[GGA-PBEsol] HfSiO4 (F-43m), on the lattice of TiSiO4: static dielectric constant κ = 3.9 [measured: unstrained HfSiO4 (I41/amd): static permittivity = 9.71 (powder, LCR meter at 1 MHz)]